Simulation summary

ZnSiN2 [P3m1], +0.75% uniaxial strain along [11-20] by PBEsol on HSE06 bands + SOC → electron mobility at 300 K (mean over directions) 492.7 cm²/(V s), electron mobility at 300 K (along the stress) 550.2 cm²/(V s), electron mobility at 300 K (across the stress, on average) 463.9 cm²/(V s), hole mobility at 300 K (mean over directions) 36.45 cm²/(V s), hole mobility at 300 K (along the stress) 32.81 cm²/(V s), hole mobility at 300 K (across the stress, on average) 38.27 cm²/(V s)
ordered TaAs0.5P0.5 [Cm] by PET-MAD-S 1.6 (machine-learned potential) → volume 16.5 Å³/atom
Cd5ZnSe4Te2 [Cm] by PBEsol → hole mass (harmonic mean over directions) 0.161 m_e, shear modulus (Hill average) 15.81 GPa, Young's modulus (Hill average) 42.85 GPa, Poisson's ratio (Hill average) 0.355, longitudinal speed of sound in a polycrystal 3.509 km/s, transverse speed of sound in a polycrystal 1.664 km/s
Mg-Cu-Au compound Mg2CuAu4 [I4/mmm] by PBEsol → elastic constant C44 44.48 GPa, Poisson's ratio (Hill average) 0.357, longitudinal speed of sound in a polycrystal 3.607 km/s, transverse speed of sound in a polycrystal 1.701 km/s, elastic Debye temperature 220.0 K
lanthanum indium silicide La2InSi [P4/mmm] by WC → formation energy -0.53 eV/atom
ordered Na1.5Li0.5Se [P-4m2] by MACE-MPA-0 (machine-learned potential) → shear modulus (Hill average) 14.72 GPa, Young's modulus (Hill average) 37.35 GPa, elastic constant C11 47.32 GPa, elastic constant C12 17.56 GPa, elastic constant C13 15.72 GPa, elastic constant C33 49.80 GPa
Zr-Ti-Ag compound ZrTiAg [P4/mmm] by r²SCAN+SOC → density of states within about 0.2 eV of the Fermi level 0.563 states/eV per atom
BaGeAs2O8 [C2/m] by r²SCAN → volume 14.0 Å³/atom
PbSi4C5 [P3m1] by LAK (remark: doubtful: it includes the strain energy of another functional's geometry) → formation energy 0.27 eV/atom
In4NAs3 [Pmm2] by PBEsol → density of states within about 0.2 eV of the Fermi level 0.050 states/eV per atom
Li3BrICl [Cc], +0.75% biaxial strain in the (100) plane by r²SCAN → lowest optical phonon at the zone centre (negative if imaginary) 38.20 cm⁻¹, mean electronic relative permittivity 2.745, long-wavelength refractive index (mean over directions) 1.657
strontium copper oxide SrCu2O2 [I4_1/amd] by r²SCAN → formation energy -1.55 eV/atom
Ca-Cd-Zn compound CaCd3Zn [I4mm] by r²SCAN → volume 23.4 Å³/atom
xenotime-type GdAsO4 by PBEsol (remark: without LO-TO splitting) → highest zone-center phonon frequency 847 cm-1; vs expt.: highest zone-centre phonon 887 cm⁻¹ (polarised Raman)
MgInIBrCl [Pmmm] by TPSSh (remark: doubtful: the cell and its end members may not have kept one structure) → energy of mixing from MgInBr2Cl and MgInI2Cl in the P4/mmm structure 4.042 meV/atom
K2NiF4-type Rb2ZnF4 [I4/mmm] by N12-SX → calculated smallest direct gap 7.761 eV
Hf4PbSiAs6 [I-42m] by HSE06 → calculated band gap 0.00 eV
CGe2Si7 [R3m] by PET-OMat-S (machine-learned potential) → bulk modulus 87 GPa
TiTaWMo [Pm] by PET-OMat-S (machine-learned potential) → lowest optical phonon at the zone centre (negative if imaginary) 117.0 cm⁻¹
Ta2SiGe [P2/m] by N12 → formation energy -0.33 eV/atom
KNaMgSiS4 [I222] by r²SCAN+D3(BJ)-ATM (remark: doubtful: the cell and its end members may not have kept one structure) → energy of mixing from Na2MgSiS4 and K2MgSiS4 in the I-42m structure 9.222 meV/atom
iridium nickel silicide IrNiSi [P4_2/mmc] by GAM → lowest optical phonon at the zone centre (negative if imaginary) 134.3 cm⁻¹
ordered Mg0.6Zn0.4S0.6Se0.4 [Cm] by PBE0 → volume 22.8 Å³/atom
BaNiGa [P-6m2] by r²SCAN+rVV10 → volume 24.8 Å³/atom